{"compound": "ordered K0.5Rb0.5H", "space_group": "P4/mmm, no. 123", "method": "DFT (PBEsol)", "lowest zone-center optical phonon frequency (negative if imaginary) [cm^-1]": 42.45, "mean high-frequency relative permittivity": 3.353, "directionally averaged long-wavelength refractive index": 1.831, "extraordinary minus ordinary refractive index": -0.003}
{"compound": "LuCo2GeSi", "space_group": "I4mm, no. 107", "method": "DFT (PBE)", "ΔHf [eV atom⁻¹]": -0.7}
{"compound": "rock-salt ScN", "space_group": "Fm-3m, no. 225", "method": "DFT (PBE)", "volume [Å^3/atom]": 11, "observed": "volume 10.94 Å³/atom (diffraction)"}
{"compound": "WO3", "space_group": "P4/nmm, no. 129", "system": "biaxially strained by -3% in the (001) plane", "method": "DFT (PBEsol)", "remark": "without LO-TO splitting", "maximum zone-center phonon frequency (no LO-TO splitting) [cm^-1]": 1131}
{"compound": "SnSSe", "space_group": "Cm, no. 8", "system": "biaxially strained by -1% in the (001) plane", "method": "r2SCAN+D3(BJ)", "a-axis length [angstrom]": 13.66, "lattice parameter b [angstrom]": 3.707, "lattice parameter c [angstrom]": 9.002, "volumetric mass density [g/cc]": 5.212, "avg. NN distance rNN [angstrom]": 2.611, "shortest bond length from S to its first coordination sphere [angstrom]": 2.574}
{"compound": "Ca2ZrSnO6", "space_group": "P4/mmm", "method": "HSE06@PBE", "computed Eg [eV]": 4.2}
{"compound": "willemite-II Si3N4", "space_group": "I-43d", "system": "+3% uniaxial strain along [001]", "method": "DFT (PBE)", "strain energy Es [meV per atom]": 6.546, "longitudinal stress in uniaxial tension (+) or compression (−) [GPa]": 7.272}
{"compound": "NbWMoS6", "system": "sheet", "method": "r2SCAN meta-GGA", "vacuum work function [eV]": 6.0}